First-principles data

HSE06 run on GaAlNP (11-20) [P3m1], 8.9 Å thin film finished: computed band gap E_g = 1.4 eV
PBE+D3(BJ) run on In6PAs5 [Pm] finished: computed band gap E_g = 0.0 eV
r2SCAN+D3(BJ) run on trilithium phosphide [P6/mmm] finished: cell volume per atom = 19 Å³/atom [experiment: Li3P (P63/mmc): volume 14.63 Å³/atom (167 K, diffraction)]
SevenNet-0 (machine-learned potential) run on HfTiO4 [I-4m2], (100) surface, 3.9 Å film finished: surface formation energy = 0.6 J/m²
PBE run on SnPbS2 [P4/mmm], (110) surface, 14.6 Å film finished: ionization energy = 3.6 eV
PBEsol+D3(BJ) run on alpha-SnO [P4/nmm], sheet, 1 layer finished: E_vac − E_CBM = 2.3 eV [experiment: SnO (P4/nmm): electron affinity 3.8 eV (printed film about 4 nm thick, UPS)]
PBEsol run on V6GaSi [Pm-3], Ge replacing Ga, 1/4 substitution finished: a-axis lattice constant = 4.699 Å, mean dopant–neighbour distance over the 12 closest atoms = 2.632 Å, ΔV_atom/V_atom = -0.174 %
PBE run on Fe2Si [P-3m1] finished: net magnetization = 0.7 Bohr magnetons per atom
GW (G0W0@PBEsol) run on Ga4P3As [Amm2] finished: computed band gap E_g = 1.9 eV [experiment: GaP0.75As0.25 (alloy, F-43m): band gap 2.12 eV (300 K, indirect, single-crystal epitaxial film, optical measurement)]
PBE run on GeBiSbTe4, neutral Te vacancy (next to 3 Bi and 3 Ge) in a sheet, 28-atom cell (remark: doubtful) finished: E_vac − E_CBM = 4.7 eV
PBE run on ordered Mg0.75Zn0.25Se0.5S0.5 [P4/mmm] (remark: doubtful) finished: near-Fermi-level density of states (DOS, window half-width ≈ 0.4 eV) = 0.043 states/eV per atom
PW91 run on In2AlP2Sb (010) [Imm2], 6.3 Å thin film (remark: doubtful: it includes the strain energy of another functional's geometry) finished: surface formation energy = 0.6 J/m²